DFT results

formula; space group; case; theory; remark; result; measured
MnAlSi; No. 62; -; PBEsol+SOC; doubtful; hole effective mass mh* harmonically averaged over directions 1.194 m₀; -
Y2NiAl4Si2; No. 139; (0 0 1) face, 9.5 Å film; r²SCAN; -; surface energy 1.2 J/m^2; -
Pd5Zn4Al; No. 123; -; r²SCAN; -; "cell parameter a 3.063 Å; length of lattice vector c 14.90 Å; density ρ 9.748 g cm⁻³; ⟨dNN⟩ 2.620 Å; shortest nearest-neighbor distance 2.609 Å"; -
Ba2PdO2F2; No. 139; -; r²SCAN; -; "cell parameter a 4.158 Å; length of lattice vector c 14.02 Å"; a = 4.14, c = 14.046 Å (diffraction)
Ba6Os2N6O; No. 148; -; PBEsol; -; net magnetic moment μ 0.1 μ_B/atom; -
Ti6AsPO; No. 8; -; r²SCAN; -; calculated energy gap 0.0 eV; -
Ni2CuGe4; No. 166; (0001) face, 16.2 Å film; r²SCAN; -; "⟨dNN⟩ 2.394 Å; geometric slab thickness excluding atomic radii 14.51 Å; shortest nearest-neighbor distance 2.327 Å"; -
Ni8SnAs2; No. 2; (0 0 1) face, 12.0 Å film; HSE06; -; calculated energy gap 0.0 eV; -
SrMgSn; No. 62; (1 0 0) face, 12.1 Å film; MACE-MPA-0 (machine-learned potential); -; surface energy 0.8 J/m^2; -
Mg5Rh4Ga2; No. 2; -; PET-OMat-S (machine-learned potential); -; minimum optical phonon frequency ω_min at the Γ point (imaginary modes negative) 28.37 1/cm; -
Y4Au3Al; No. 25; neutral Al monovacancy (V_Al), 32-atom cell, from the pure elements; PET-MAD-S 1.6 (machine-learned potential); -; formation enthalpy 1.3 eV; -
TlCr5Se8; No. 12; neutral native Tl interstitial (Tl_i), 28-atom cell; CAM-B3LYP; doubtful; calculated widest band gap in the vicinity of the Fermi level 1.595 eV; -
Pd3Au7; No. 12; neutral Au-on-Pd antisite defect (Au_Pd) (next to 10 Au and 2 Pd), 30-atom cell; PBEsol; -; DOS within ~0.4 eV of EF 0.384 states/eV per atom; -
Ta2Nb4As3P3; Imm2; neutral Ta vacancy (next to 2 As and 4 P), 48-atom cell, from the pure elements; HSE06; doubtful: it includes the strain energy of another functional's geometry; formation enthalpy 4.5 eV; -
Ca2MgZn3; R-3m; neutral Ca-on-Mg antisite, 24-atom cell, from the pure elements; r²SCAN; -; formation enthalpy 0.9 eV; -
In4Se3S; -; Ga substituting for In (site 1 of 4) in a sheet, 25% Ga; PBEsol; -; EA 4.4 eV; -